{"formula": "Mg2Ir2Ga", "sg": "P4/mbm", "case": "neutral Ga vacancy, 40-atom cell", "xc": "HSE06", "DOS near EF (about ±0.4 eV) [states/eV per atom]": 0.302}
{"formula": "chalcopyrite SnCdAs₂", "xc": "HISS+SOC", "remark": "doubtful", "theoretical max. energy gap near EF [eV]": 0.523, "theoretical occupied-unoccupied gap [eV]": 0.523, "measured": "band gap = 0.26 eV"}
{"formula": "TaCs₂Br₆", "sg": "No. 225", "case": "neutral v_Ta center, 36-atom cell, from the pure elements", "xc": "LDA", "remark": "doubtful: it includes the strain energy of another functional's geometry", "formation enthalpy [eV]": 3.62}
{"formula": "ZrHf₂N", "sg": "No. 65", "xc": "HSE06", "DOS near EF (about ±0.4 eV) [states/eV per atom]": 0.360}
{"formula": "Ru₂SrO₆", "sg": "No. 162", "case": "Mn_Ru center, 1 in 6", "xc": "mBEEF", "remark": "doubtful: the moment doesn't fit the electron count, so bands are partly filled on this k-mesh", "total spin magnetic moment of the cell [μB]": 4.851, "maximum spin magnetic moment on a single atom [μB]": 2.690}
{"formula": "WNbCl₈", "sg": "No. 5", "xc": "r2SCAN+D3(BJ)", "DOS near EF (about ±0.4 eV) [states/eV per atom]": 0.378, "ΔH_mix relative to WCl₄ (C2/m) and NbCl₄ (C2/m) [meV/atom]": 17.91}
{"formula": "Cs2ScCoBr6", "sg": "P-3m1", "case": "neutral Cs vacancy, 30-atom cell", "xc": "B3LYP", "theoretical max. energy gap near EF [eV]": 1.899, "theoretical occupied-unoccupied gap [eV]": 0.558, "total spin magnetic moment of the cell [μB]": 7, "maximum spin magnetic moment on a single atom [μB]": 2.155}
{"formula": "fergusonite NbLaO₄", "sg": "No. 15", "case": "(110)-oriented surface, 9.8 Å film", "xc": "PBEsol", "ionization energy [eV]": 4.97}
{"formula": "Mg2Pt2ZnIn", "sg": "P-4m2", "xc": "HSE06", "average volume per atom [Å^3/atom]": 20.0}
{"formula": "Nb₈Ta₃", "sg": "No. 12", "case": "(001)-oriented surface, 6.2 Å film", "xc": "r2SCAN", "workfunction [eV]": 3.73}
{"formula": "Ru₂SrBaO₆", "sg": "No. 121", "case": "Nb_Ru center, 1 in 6", "xc": "PBEsol", "substitution energy E_sub [eV]": -6.67}
{"formula": "Zr₆SeS₃", "sg": "No. 38", "xc": "PET-MAD-S 1.6 (machine-learned potential)", "B0 [GPa]": 70}
{"formula": "CaLi₂Br₄", "sg": "No. 12", "xc": "HSE06", "theoretical smallest direct gap [eV]": 5.927}
{"formula": "Zr6RuBi2", "sg": "P31m", "case": "Nb substituting for Zr (14-fold site), 1 in 18", "xc": "r2SCAN", "DOS near EF (about ±0.4 eV) [states/eV per atom]": 0.825}
{"formula": "Zn₃SSe₂", "sg": "No. 156", "case": "neutral v_Zn center (site 4 of 6), 36-atom cell", "xc": "DD-PBE0", "theoretical occupied-unoccupied gap [eV]": 0.000}
{"formula": "SnCuAg₂Se₄", "sg": "No. 121", "case": "(100)-oriented surface, 8.5 Å film", "xc": "HSE06", "remark": "doubtful: it includes the strain energy of another functional's geometry", "surface energy σ [J m-2]": 0.47}